Simulation summary

## cubic Cs2AgBiBr6
WC results
V/N: 35.4 Å³/atom

## vacancy-ordered double perovskite Cs2TeCl6
r2SCAN+rVV10 results
V/N: 31.0 Å³/atom
measured: volume = 31.65 Å³/atom (diffraction)

## AlB2-type ScB2
DFT (LDA) results
V/N: 9.6 Å³/atom
measured: volume = 10.08 Å³/atom (diffraction)

## orthorhombic TiMoN2 (space group Imm2), (001)-plane biaxial strain: -0.8%
DFT-PBE results
V/N: 9.8 Å³/atom

## cubic Sr3MgO4 (space group Pm-3m)
DFT-PBEsol results
V/N: 15.4 Å³/atom

## zinc-blende CdS
DFT-PBEsol results
V/N: 24.8 Å³/atom
measured: volume = 24.81 Å³/atom (diffraction)

## InN, (0001)-plane biaxial strain: -1.5%
DFT-PBE results
V/N: 15.7 Å³/atom
measured: unstrained InN (P63mc): volume = 15.39 Å³/atom (diffraction)

## perovskite KMgF3 (space group Pm-3m)
PBE+D4 results
V/N: 13.4 Å³/atom
measured: volume = 12.67 Å³/atom (diffraction)